Simulation summary

Formula & Symmetry & System & expt. & Functional & Remark & Result \\
\hline
MgHfIrRh & F-43m & - & - & HISS & without LO-TO splitting & top zone-centre optical mode 314 1/cm \\
ordered Ba$_{0.75}$Ca$_{0.25}$Te & Cmmm & (001)-plane biaxial strain: +1% & - & LDA & - & atomic volume 38.4 Å³ per atom \\
Ru$_2$CuAl$_9$ & P-3m1 & - & - & r2SCAN & - & phonon-limited basal-plane resistivity at room temperature 19.43 uOhm cm; phonon-limited electrical resistivity ρ$_c$ at room temperature 31.34 uOhm cm; electron-phonon coupling constant λ 0.378; electron mean free path (EMFP) at room temperature 8.662 nm \\
Ta2ZnAl & Amm2 & +1% biaxial strain in the (001) plane & - & r2SCAN+SOC & - & D(E) averaged from about 0.2 eV below to about 0.2 eV above E$_F$ 0.435 states/eV per atom; mean Fermi velocity ⟨v$_F$⟩ 3.999 10⁵ m/s; strain energy 3.380 meV/atom; half-trace of the in-plane stress tensor (compression negative) 3.293 GPa \\
cubic BaMoO$_3$ & - & uniaxially strained by -3% along [111] & - & HSE06 & - & computed band gap 0.00 eV \\
Ag$_{10}$PtAu & Fmmm & - & - & HSE12s & - & atomic volume 17.5 Å³ per atom \\
Ba$_2$Fe$_2$Rh$_2$SbAs$_3$ & C2 & - & - & HSE06 & - & heat of formation -0.46 eV atom⁻¹ \\
Na$_3$InI$_2$Cl$_4$ & P-1 & (001)-plane biaxial strain: +3% & - & PBEsol & - & atomic volume 30.1 Å³ per atom \\
AgInTe$_2$O$_8$ & C2/m & (001)-plane biaxial strain: +3% & - & HSE06 & - & relative change in the (001) interplanar spacing -1.805 % \\
MgSiO3 & Pm-3m & - & MgSiO3 (Pbca): volume = 10.39 Å³/atom (diffraction) & PBEsol & - & atomic volume 8.6 Å³ per atom \\
InSbSeTe$_2$ & C2/m & - & - & r2SCANh & doubtful & computed band gap 0.35 eV \\
CuGa$_5$Te$_8$ & P-42m & - & - & HSE06 & - & computed band gap 1.01 eV \\
Cu$_3$AlNi$_2$ & P3m1 & keeping the Ru$_3$AlNi$_2$ lattice & - & r2SCAN & - & D(E) averaged from about 0.2 eV below to about 0.2 eV above E$_F$ 0.608 states/eV per atom; spin polarisation in the vicinity of the Fermi level -35.46 %; maximum local spin moment 0.884 μB \\
Hf$_2$Sn & I4/mmm & - & - & PBEsol & without LO-TO splitting & top zone-centre optical mode 152 1/cm \\
Pb$_7$HgTe$_8$ & Pmmm & - & - & HSE06 & - & computed band gap 0.45 eV \\
SrLaAu$_2$P$_2$ & P-3m1 & - & - & PET-OMAD-S (machine-learned potential) & - & Hill shear modulus 41.72 GPa; Hill-averaged Young's modulus 106.3 GPa; C11 156.8 GPa; C12 61.00 GPa; C13 46.21 GPa; C33 104.1 GPa \\
RaBaSe2 & R-3m & - & - & PBEsol & - & static dielectric constant ε$_0$ 13.8 \\
dihafnium sulfide (Hf$_2$S) & P6$_3$/mmc & - & - & HSE12 & without LO-TO splitting & top zone-centre optical mode 330 1/cm \\
CuBS2 & I-42d & +1.5% biaxial strain in the (100) plane & unstrained CuBS2 (I-42d): band gap = 3.61 eV (powder, UV-Vis diffuse reflectance) & WC & - & computed band gap 1.74 eV \\
V$_2$Ag$_5$Au$_3$ & Amm2 & - & - & BEEF-vdW & - & spin polarisation in the vicinity of the Fermi level 21.35 %; maximum local spin moment 1.988 μB \\
ordered HgS$_{0.25}$Te$_{0.75}$ & Pmm2 & - & - & MS0 & - & computed band gap 0.00 eV \\
GaB4As3PSb & P1 & -0.8% uniaxial strain along [100] & - & r2SCAN & - & computed minimum direct band gap 2.023 eV \\
Ba$_4$Bi$_2$O & I4mm & - & - & LDA & - & computed band gap 0.55 eV \\
GaAl$_2$BSb$_4$ & Pm & - & - & r2SCAN+SOC & - & heat of formation -0.02 eV atom⁻¹ \\
MgHfRuAu & F-43m & - & - & HSE06 & - & lowest optical phonon frequency at Γ (imaginary shown as negative) 122.8 1/cm \\
LaLuCu$_2$O$_2$Te$_2$ & P4mm & - & - & PBEsol & - & lowest optical phonon frequency at Γ (imaginary shown as negative) 44.38 1/cm \\
Be$_2$Hg$_2$SeS$_3$ & Pm & - & - & r2SCAN & - & calculated density 6.111 g/cm³; nearest-neighbor distance averaged over all atoms 2.243 Å; lattice parameter along the a axis 6.326 Å; cell length b 3.759 Å; unit cell dimension c 6.791 Å; angle β between the conventional lattice vectors a and c 90.41 degrees \\
Ba2HgP2 & I4/mmm & - & - & r2SCAN0 & - & computed band gap 1.56 eV \\
Ti$_5$WAu$_2$ & P-4m2 & - & - & r2SCAN & - & heat of formation -0.31 eV atom⁻¹ \\
BaCa$_2$Zn & P4/mmm & - & - & HSE06 & - & Debye characteristic temperature from elastic data 181.9 K \\
Ag2Au2SnPbO4 & C2 & +1% biaxial strain in the (001) plane, other dimensions held & - & DD-r2SCANH & - & computed band gap 1.84 eV \\
Ra$_2$ZnSeO$_6$ & Fm-3m & - & - & HSE06 & doubtful & reciprocal of the direction-averaged inverse hole effective mass 3.739 m_e \\